Computed values

formula & symmetry & case & functional & V/N [Å^3/atom] & expt. \\
\hline
TaNb2VN4 & P3m1 & - & r2SCAN meta-GGA & 10 & - \\
Zr4SnC2As & P-6m2 & - & r2SCAN meta-GGA & 17 & - \\
ordered Hf1.25Zr0.75S & Cm & - & DFT (PBEsol) & 19 & - \\
La2SrIn & P4/mmm & - & r²SCAN+SOC & 37 & - \\
K2PbCl6 & P-3m1 & - & HSE06 hybrid DFT & 32 & - \\
Nb3Rh & Pm-3n & +1% biaxial strain in the (111) plane & MS1 & 17 & unstrained Nb3Rh (Pm-3n): volume 16.73 Å³/atom (diffraction) \\
MgSiO3 & R32 & at 2 GPa & r2SCAN meta-GGA & 9 & MgSiO3 (Pbca) at ambient pressure: volume 10.39 Å³/atom (diffraction) \\
Ti3MoCo2 & P4/mmm & - & DFT (PBEsol) & 14 & - \\
CsRb2InBr3Cl & Pm & -0.8% biaxial strain in the (001) plane & DFT (PBEsol) & 39 & - \\
IrSi & P4/nmm & - & MS2 & 14 & IrSi (Pnma): volume 13.99 Å³/atom (diffraction) \\
SiSTe & R-3m & +0.75% biaxial strain in the (0001) plane & r²SCAN+D3(BJ) & 23 & - \\
ScGaAlN3 & Imm2 & at 2.5 GPa & PET-OMAD-S (machine-learned potential) & 10 & - \\
SnSi6C & P-42m & +2.4% biaxial strain in the (001) plane & HSE06 hybrid DFT & 19 & - \\
Ruddlesden-Popper Ba2SnO4 & I4/mmm & +1% uniaxial strain along [001] & HSE06 hybrid DFT & 16 & unstrained Ba2SnO4 (I4/mmm): volume 16.17 Å³/atom (diffraction) \\
VRhSb & F-43m & - & MACE-MPA-0 (machine-learned potential) & 19 & - \\
TiTa2B4 & Immm & - & LAK & 10 & - \\
Cs2AuCuSe2 & C2/m & - & SevenNet-0 (machine-learned potential) & 39 & - \\
MgTiIr2 & Fm-3m & - & PET-OMAD-S (machine-learned potential) & 14 & - \\
ZrSe3 & P2_1/m & - & DFT-LDA & 23 & volume 23.89 Å³/atom (diffraction) \\
zinc-blende CdTe & F-43m & +4.5% uniaxial strain along [110] & Stillinger-Weber (force field) & 35 & unstrained CdTe (F-43m): volume 34.01 Å³/atom (diffraction) \\
ordered InAs0.5P0.25Sb0.25 & I-4 & +2% biaxial strain in the (001) plane & PET-MAD-S 1.6 (machine-learned potential) & 30 & - \\
Hf2Mo2C3 & I4/mmm & - & r²SCAN+SOC & 13 & - \\
Rh4Ga3Ge & P4/mmm & - & SevenNet-l3i5 (machine-learned potential) & 14 & - \\
InGa5Sb6 & P31m & - & PET-OMAD-S (machine-learned potential) & 29 & - \\